formula & symmetry & system & functional & remark & result & experiment \\
\hline
Sc$_{2}$Zn$_{5}$Ga & No. 38 & - & r2SCAN & - & volume 16.2 Å³ per atom & - \\
ZrTiMn$_{2}$Co$_{2}$ & No. 44 & - & MACE-MPA-0 (machine-learned potential) & - & energy relative to the P-4m2 order -17.50 meV/atom & - \\
YMoN3 & Ama2 & - & HSE06 & doubtful & electron effective mass 0.69 electron masses & - \\
Nb2MoIr3Co6 & Pmmm & -2.4% biaxial strain in the (001) plane & PBEsol & - & lattice constant a 3.599 Å; lattice constant b 3.606 Å; lattice constant c 11.31 Å; density 13.71 g/cm³; mean distance to the nearest neighbour 2.538 Å; shortest distance from Nb to its first shell of neighbours 2.517 Å & - \\
C$_{6}$H$_{12}$N$_{2}$S$_{4}$ & No. 2 & - & rMGGAC & - & electron effective mass 0.71 electron masses & - \\
IrTi7 & Fm-3m & - & rMS-RPBEl & - & calculated band gap 0.00 eV & - \\
ZnP2 & Pna21 & at 20 GPa & PBEsol & - & volume 16.3 Å³ per atom & ZnP2 (P41212) at ambient pressure: volume 19.99 Å³/atom (diffraction) \\
NiAu$_{2}$ & No. 65 & Amm2 ordering & PBEsol & doubtful: it relaxed to a cell whose proportions differ from the given one's by over 8% & formation energy 0.08 eV per atom & - \\
Hf$_{2}$CoIr$_{2}$NiAl$_{2}$ & No. 115 & - & LDA & doubtful: it includes the strain energy of another functional's geometry & formation energy -0.78 eV per atom & - \\
Mn$_{6}$NiBi$_{2}$ & No. 189 & -3% biaxial strain parallel to (10$\bar{1}$0) & TM & - & density of states within about 0.2 eV of the Fermi level 0.460 states/eV per atom; largest spin moment on one atom 3.799 μB & - \\
In$_{5}$GaP$_{4}$Sb$_{2}$ & No. 6 & - & PET-OMAD-S (machine-learned potential) & - & formation energy -0.15 eV per atom & - \\
BaV$_{3}$O$_{8}$ & No. 11 & - & BEEF-vdW & doubtful: it includes the strain energy of another functional's geometry & formation energy -2.61 eV per atom & - \\